Calculated properties

At the PET-MAD-S 1.6+D3(BJ) (machine-learned potential) level, a sheet of Nb2Sn3S10 [C2/m] (1 layer) shows an E_form of -0.73 eV per atom.
According to DFT (PBEsol), powellite (calcium molybdate) has a mean atomic volume of 12.7 A^3/atom. In the lab, it shows a volume of 12.98 Å³/atom (diffraction).
At the HSE06+D3 level, a sheet of Y2CBr2 [R-3m] (2 layers) shows a calculated Eg of 1.63 eV.
According to MS-B86bl, the BaNi3P2 (1 0 0) surface [#12] (19.8 Å film) (remark: doubtful: it includes the strain energy of another functional's geometry) has a surface formation energy of 1.05 J/m2.
According to DFT (r2SCAN), CoNi3 [P4/mmm] has a total magnetic moment per atom of 0.96 Bohr magnetons per atom. Measurements on CoNi3 (Fm-3m) find a saturation moment per atom of 0.9 μB (extrapolated to 0 K and infinite field, magnetic induction).
According to hybrid DFT (HSE06), a neutral oxygen vacancy defect (next to 1 P) in strontium borophosphate (SrBPO5) [#152] (24-atom cell, from the pure elements) has an E_f of 4.48 eV.
According to SCAN, K2TaRuO6 [Fm-3m] (remark: not the ground state; doubtful: the run may have ended in a false, metastable or unconverged electronic or spin state) has an electronic DOS in a window of about ±0.4 eV centered on the Fermi energy of 0.511 states/eV per atom and a max. atomic spin moment ms of 0.000 μ_B.
According to HSE12s, Ru substituting for Rh in RhPtGe2 [Pmn21] (1 in 8) has an electronic DOS in a window of about ±0.4 eV centered on the Fermi energy of 0.152 states/eV per atom.
According to DFT (PBEsol), ThTlTe2Br [#11] has an isotropic aggregate VS of 1.215 km s⁻¹ and an elastic Debye temperature θD of 120.0 K.
According to vdW-DF-cx, La4In2O [#139] (remark: doubtful: it includes the strain energy of another functional's geometry) has an E_form of -1.12 eV per atom.
According to r²SCAN+rVV10, the NiRhF6 (10-10) surface [#148] (5.7 Å film) has an ionisation energy of 8.25 eV.
According to DFT (PBEsol), the La3GaSi (1 0 0) surface [#11] (13.7 Å film) has a surface formation energy of 1.10 J/m2.